How well do first-principles methods describe Rb2TeBr6 (Fm-3m)?

Lattice constant a
- measured: 10.713 Å (X-ray diffraction)
- measured: 10.774 Å (synchrotron powder X-ray diffraction)
- calculated, LDA: 10.42 Å

Band gap
- measured: 2.07 eV (optical gap, powder, UV-visible absorption edge)
- measured: 2.19 eV (optical gap, optical)
- measured: 2.0 eV (optical gap, 300 K, diffuse reflectance)
- calculated, r2SCAN: 2.14 eV
- calculated, HSE03: 2.16 eV
- calculated, LDA: 1.58 eV
- calculated, GW (G0W0@PBE): 2.73 eV